Calculated properties

vdW-DF-cx gives PbAuO2 (P-1) a volume of 17 Å³ per atom.

Measurements on ScF3 (P6/mmm) find a volume of 17.69 Å³/atom (305 K, diffraction). DFT (r2SCAN) gives ScF3 (P6/mmm) a volume of 18 Å³ per atom.

r²SCAN+U predicts that triclinic La11V4O26 (P-1, No. 2) has a volume of 16 Å³ per atom.

DFT (r2SCAN) gives orthorhombic Zr4ZnO2 (Cmcm, No. 63) a volume of 15 Å³ per atom.

r²SCAN+rVV10 predicts that Au3Pb2 (P-3m1) has a volume of 24 Å³ per atom.

revTPSS gives Sr2Ag6In (P-3m1) a volume of 22 Å³ per atom.

DFT (r2SCAN) gives hexagonal YCuSn (P6_3mc, No. 186) a volume of 22 Å³ per atom.

As measured, Nb (Im-3m) has a volume of 18.07 Å³/atom (diffraction). DFT (r2SCAN) gives Nb (Im-3m) (no spin) a volume of 18 Å³ per atom.

r²SCAN+rVV10 gives orthorhombic Pd4Cu3Sb (Pmma, No. 51) a volume of 14 Å³ per atom.

DFT (r2SCAN) predicts that Gd2SiO5 (P21/c) has a volume of 13 Å³ per atom.

As measured, Rb2HgSnTe4 (I-42m) has a volume of 35.31 Å³/atom (100 K, diffraction). r²SCAN+rVV10 gives tetragonal Rb2HgSnTe4 (I-42m, No. 121) a volume of 36 Å³ per atom.

r²SCAN+rVV10 predicts that orthorhombic BiMg2O2(AsO4) (Cmcm, No. 63) has a volume of 13 Å³ per atom.

DFT (r2SCAN) predicts that monoclinic Ca2MoO5 (C2, No. 5) has a volume of 15 Å³ per atom.

In experiments on YCuW2O8 (P2/c), the volume is 12.21 Å³/atom (diffraction). HSEsol gives monoclinic YCuW2O8 (P2/c, No. 13) a volume of 12 Å³ per atom.

DFT (r2SCAN) gives PbBiO(PO4) (P-1) a volume of 15 Å³ per atom.

r²SCAN+rVV10 gives tetragonal Li4TiS4 (I-42m, No. 121) a volume of 20 Å³ per atom.

r²SCAN+rVV10 predicts that rhombohedral Sr3Co2O6 (R-3c, No. 167) has a volume of 12 Å³ per atom.

When TbPo (Fm-3m) is measured, the volume is 30.58 Å³/atom (diffraction). r²SCAN+rVV10 gives TbPo (Fm-3m) a volume of 31 Å³ per atom.

r²SCAN+rVV10 predicts that Ag24PdP7Te32 (P1) has a volume of 29 Å³ per atom.

DFT (r2SCAN) predicts that Hf9Mo4Si (P63/mmc) has a volume of 20 Å³ per atom.

DFT (r2SCAN) gives Mg2Fe2Ge2N (C2/m) a volume of 15 Å³ per atom.

r²SCAN+U predicts that monoclinic Sr16Ni15MnO48 (Cm, No. 8) has a volume of 12 Å³ per atom.

In experiments on Sr2MnO4 (I4/mmm), the volume is 12.80 Å³/atom (diffraction). DFT (r2SCAN) predicts that K2NiF4-type Sr2MnO4 has a volume of 13 Å³ per atom.

hybrid DFT (HSE06) gives tetragonal AgGa5S8 (P-42m, No. 111) a volume of 22 Å³ per atom.

DFT (r2SCAN) predicts that monoclinic sodium hexathiohypodiphosphate (C2/m, No. 12) has a volume of 23 Å³ per atom.

DFT (r2SCAN) predicts that tetragonal K3AgSn3Se8 (P4/nbm, No. 125) has a volume of 30 Å³ per atom.

DFT (r2SCAN) gives orthorhombic PuFeSi2 (Cmcm, No. 63) a volume of 17 Å³ per atom.

DFT (r2SCAN) predicts that SrCa3Si4 (Pmm2) has a volume of 25 Å³ per atom.

hybrid DFT (HSE06) gives Ga8O5(BO4)(BO3)3 (Cm) a volume of 11 Å³ per atom.

r²SCAN+U gives tetragonal Ba24TiV7O40 (I-4m2, No. 119) a volume of 17 Å³ per atom.

r²SCAN+U predicts that monoclinic cobalt metaborate (C2/c, No. 15) has a volume of 8 Å³ per atom.

DFT (r2SCAN) predicts that Cd4BeS5 (I-4) has a volume of 23 Å³ per atom.